Simulation summary

| compound | space group | system | functional | remark | result | expt. |
|---|---|---|---|---|---|---|
| monoclinic PtS3SeSn | Cm, monoclinic | neutral Sn_Pt, 36-atom supercell, referenced to the pure elements | vdW-DF-cx | doubtful: it includes the strain energy of another functional's geometry | formation energy E_f -0.22 eV | - |
| tetragonal AgTi3 | P4/nmm, tetragonal | (100) surface plane, 5.7 Å thick film | HSE | doubtful: it includes the strain energy of another functional's geometry | E_surf 1.80 J/m2 | - |
| L10 AuCu | P4/mmm | - | r²SCAN | - | cell length a 2.853 Å; c 3.569 Å | a = 2.8, c = 3.67 Å (diffraction) |
| Au3Al2 | Pnma | - | GGA-PBEsol | - | V/N 17.4 Å3/atom | - |
| Li2Hf3ZrN6 | Cm | - | r²SCAN | - | mean Hf–neighbor distance (6 nearest neighbors) 2.215 Å; mean Zr–neighbor distance (6 nearest neighbors) 2.237 Å | - |
| tetragonal AgIn2NaTe4 | I-42m, tetragonal | Cd_In, site fraction 1/8 | r²SCAN+SOC | doubtful: it includes the strain energy of another functional's geometry | substitution energy E_sub 0.56 eV | - |
| tetragonal Br4MoO | I4, tetragonal | Cl_O, site fraction 1/5 | HSE | - | theoretical max. energy gap near EF 0.496 eV; theoretical HOMO-LUMO gap 0.140 eV; net μ_spin per cell 1 μB; largest on-site spin moment 0.729 μB | - |
| rhombohedral CuNi2O6Te | R3, rhombohedral | Li_Cu, site fraction 1/4 | r²SCAN | doubtful: the cells may differ in a second way, such as a distortion that only some of them made, so their differences needn't come from the stated change | electronic DOS in a window of about ±0.4 eV centered on the Fermi energy 0.264 states/eV per atom | - |